| Compound | Space group | System | expt. | Method | Atomic volume [Å3/atom] |
|---|---|---|---|---|---|
| Ge5Si3 | R3m | - | - | PBEsol | 21.6 |
| monoclinic Ge1 Hf1 O4 | C2/m, no. 12 | - | Ge1 Hf1 O4 (I41/a): volume = 10.34 Å³/atom (diffraction) | PBEsol | 12.8 |
| tetragonal Cu2 I4 Zn1 | I-42m, no. 121 | - | - | GFN1-xTB (tight binding) | 32.8 |
| orthorhombic As1 Bi1 K2 Li4 | Pmm2, no. 25 | - | - | PBEsol | 25.6 |
| monoclinic Co1 In1 O4 | P2_1/c, no. 14 | - | - | SevenNet-l3i5 (machine-learned potential) | 11.5 |
| greenockite (CdS) | - | -2.25% uniaxial strain along [1-100] | unstrained CdS (P63mc): volume = 25.12 Å³/atom (diffraction) | HSE06 | 25.3 |
| tetragonal ordered Ga0.2Al0.8P0.4As0.6 | I-4m2, no. 119 | +0.75% uniaxial strain along [110] | - | LDA | 21.4 |
| tetragonal Nb1 O4 Sb1 | I4_1/a, no. 88 | - | Nb1 O4 Sb1 (Pna21): volume = 13.47 Å³/atom (diffraction) | r²SCAN | 12.7 |
| Fr4Na4Te3Se | I4mm | - | - | r2SCAN+D3(BJ) | 39.1 |
| rhombohedral Au1 Cl1 Cs1 K1 | R3m, no. 160 | - | - | SCAN+rVV10 | 37.7 |
| AgCuCdSnSe3S | P1 | - | - | PBEsol | 24.6 |
| trigonal Cl6 Li1 Rb1 Sn1 | P312, no. 149 | +0.8% biaxial strain in the (0001) plane | - | r²SCAN | 30.4 |